Calculated properties

At the LDA level, CeRu2As2 (I4/mmm) (+1% biaxial strain in the (001) plane) shows a net magnetic moment μ of 0.08 μ_B/atom. In the lab, unstrained CeRu2As2 (I4/mmm) shows a saturation moment per atom of 0.234 μB (powder, in a saturating field, along c, 2 K, high-field magnetisation along the easy axis).
At the MS-B86bl level, corundum-type V2O3 shows a net magnetic moment μ of 0.80 μ_B/atom.
At the r²SCAN+rVV10 level, MnSnSe4 (P2/m, #10) (up-up-down-down magnetic structure) shows a net magnetic moment μ of 0.00 μ_B/atom.
According to PBEsol, Cs2PbCrCl6 (Fm-3m) (spins alternating (101) planes) has a net magnetic moment μ of 0.00 μ_B/atom.
At the r2SCAN level, Y2MnS4 (Cmc21, #36) (ferromagnetic (001) sheets with alternating magnetization) shows a net magnetic moment μ of 0.00 μ_B/atom.
At the HSE06 level, Sc6IrCo5 (Cmmm, #65) (+3% [001] uniaxial strain) shows a net magnetic moment μ of 0.09 μ_B/atom.
At the r2SCAN level, Co2Ag2Ru (I4mm, #107) (remark: doubtful: it relaxed to a cell whose proportions differ from the given one's by over 8%) shows a net magnetic moment μ of 1.11 μ_B/atom.
According to PBEsol, Fe5Co2Pd (I-4m2, #119) has a net magnetic moment μ of 2.10 μ_B/atom.
At the PBEsol level, Sc3FeS6 (R-3, #148) (ferromagnetic (0001) sheets with alternating magnetization) shows a net magnetic moment μ of 0.02 μ_B/atom.
At the PBEsol level, ordered MoIn0.5Ga0.5O4 (Imm2, #44) (external pressure of 2.5 GPa) shows a net magnetic moment μ of 0.15 μ_B/atom.
According to r2SCAN, CoNi (Pnma, #62) has a net magnetic moment μ of 1.30 μ_B/atom. When CoNi (alloy, Fm-3m) is measured, the saturation moment per atom is 1.235 μB (magnetic induction).
According to HISS, Ta2CrGe3C6 (P3m1) has a net magnetic moment μ of 0.23 μ_B/atom.
At the PBEsol level, Mn3Co5Ni2 (P3m1) (remark: doubtful) shows a net magnetic moment μ of 0.51 μ_B/atom.
At the PBEsol+U level, Ni2GeO4 (Fd-3m, #227) (+1.5% [110] uniaxial strain) shows a net magnetic moment μ of 0.57 μ_B/atom.
At the v2-sregTM level, Ti2SiCrC4 (P3m1, #156) shows a net magnetic moment μ of 0.24 μ_B/atom.
According to HISS, Ni3Pd3AgBi (Amm2, #38) (ferromagnetic (001) sheets with alternating magnetization) has a net magnetic moment μ of 0.00 μ_B/atom.
According to HSE06, PtCo2Ni9 (P4/mmm, #123) (external pressure of 4 GPa) (remark: doubtful: the cell isn't fully relaxed) has a net magnetic moment μ of 0.96 μ_B/atom.
According to WC, RbFeF6 (R-3m, #166) (120° spin spiral) has a net magnetic moment μ of 0.00 μ_B/atom.
According to PBEsol, Nb2Co7 (C2/m) (+1.6% biaxial strain in the (100) plane, other dimensions held) has a net magnetic moment μ of 0.68 μ_B/atom.
At the r2SCAN level, ScIrCo2 (P4/mmm) (on the lattice of ScIrRh2) shows a net magnetic moment μ of 0.91 μ_B/atom.
According to optPBE-vdW, NiPt3 (P4/nmm) has a net magnetic moment μ of 0.19 μ_B/atom.
According to LDA, TiAg (Pm-3m) (remark: doubtful) has a net magnetic moment μ of 0.42 μ_B/atom.
At the LDA (VWN) level, NaCl-type PuAs shows a net magnetic moment μ of 2.49 μ_B/atom. In experiments on it, the saturation moment per atom is 0.335 μB.
At the PBEsol level, BaFeCoO6 (P312) (at 1.5 GPa) shows a net magnetic moment μ of 0.54 μ_B/atom.